DFT results

1. orthorhombic SrCuO2 in No. 63, +2.25% shear strain between [001] and [100]: DFT (LDA) electronic density of states near the Fermi level (within about 0.2 eV) 0.170 states/eV per atom
2. orthorhombic PtZn7Ag in No. 42: r²SCAN+rVV10 electronic density of states near the Fermi level (within about 0.2 eV) 0.234 states/eV per atom
3. orthorhombic Zr3Bi2Ga in No. 63: DFT (r2SCAN) electronic density of states near the Fermi level (within about 0.4 eV) 0.757 states/eV per atom, Voigt–Reuss–Hill shear modulus 43.04 GPa, polycrystalline Young's modulus (Hill) 111.8 GPa, polycrystalline Poisson's ratio ν (Hill average) 0.299, longitudinal sound velocity v_l (polycrystalline) 4.128 km s⁻¹, transverse acoustic velocity v_T in polycrystalline form 2.211 km s⁻¹
4. tetragonal Ti2Ru2CoCuAl2 in No. 115: PET-OMat-S (machine-learned potential) Voigt–Reuss–Hill shear modulus 80.54 GPa, polycrystalline Young's modulus (Hill) 210.3 GPa, C11 299.8 GPa, C12 95.75 GPa, C13 145.9 GPa, C33 249.2 GPa
5. tetragonal BaCuPS4 in No. 82, +4.5% biaxial strain in the (001) plane: hybrid DFT (HSE06) volume 27 A^3/atom
6. tetragonal Al2PSb in No. 122: GLLB-SC hole effective mass m_h* harmonically averaged over directions 0.383 m₀
7. trigonal VSn3S7Te in No. 156: DFT (LDA) net spin moment 0.1 μ_B/atom
8. rhombohedral SbGaSe2Te in No. 160, at 2 GPa: rev-vdW-DF2 (remark: doubtful: the average over energy may be far from the value at the Fermi level itself, and can even change the other way) electronic density of states near the Fermi level (within about 0.2 eV) 0.311 states/eV per atom
9. monoclinic Zr2Nb2Ge3 in No. 12, +0.75% biaxial strain in the (001) plane: HISS+SOC electronic density of states near the Fermi level (within about 0.2 eV) 0.323 states/eV per atom
10. monoclinic CdSnAsSb in No. 9, -1% uniaxial strain along [001]: DFT (r2SCAN) volume 31 A^3/atom
11. bcc germanium: MACE-MPA-0 (machine-learned potential) volume 20 A^3/atom; vs measured: Ge (Fd-3m): volume = 22.64 Å³/atom (298 K, diffraction)
12. orthorhombic Sc2LiAgTe4 in No. 46: DFT-PBEsol formation energy per atom -1.0 eV atom⁻¹
13. tetragonal Ba3GeTe4 in No. 123: DFT (r2SCAN) volume 40 A^3/atom
14. trigonal Cu2CrGaO4 in No. 164, spins parallel: DFT-PBEsol net spin moment 0.4 μ_B/atom
15. monoclinic Sn3Zn2CdS3Se3 in No. 8: MACE-MPA-0 (machine-learned potential) (remark: without LO-TO splitting) maximum zone-center phonon frequency (no LO-TO splitting) 269 cm^-1
16. H2V2O5 in C2/m, +2.4% biaxial strain in the (001) plane: OFR2 electronic density of states near the Fermi level (within about 0.2 eV) 0.311 states/eV per atom, degree of spin polarisation around E_F 100 %, maximum spin magnetic moment on a single atom 1.036 μB